According to LDA, AlInO6Si2 [P312] has a V/N of 13.3 A^3/atom.
According to GFN1-xTB (tight binding), Ti6C5S [C2/m] has a V/N of 10.7 A^3/atom.
According to r²SCAN+rVV10, F2MnS6 [C2/m] (AFM stacking of FM (010) layers) has a V/N of 18.4 A^3/atom.
At the PET-OMat-S+D3(BJ) (machine-learned potential) level, CsN2V [Fd-3m] (uniaxial strain ε = +1% along [110]) shows a V/N of 18.3 A^3/atom.
According to GGA-PBEsol, Ag2GeSe2Te2Zn [P1] has a V/N of 27.2 A^3/atom.
According to GGA-PBEsol, FeMn4Pd [Amm2] (remark: doubtful) has a V/N of 11.1 A^3/atom.
According to r²SCAN, BCu2InSe4 [Ama2] has a V/N of 20.7 A^3/atom.
According to GGA-PBEsol, Fe3Si [Fm-3m] has a V/N of 10.6 A^3/atom. As measured, it has a volume of 11.34 Å³/atom (diffraction).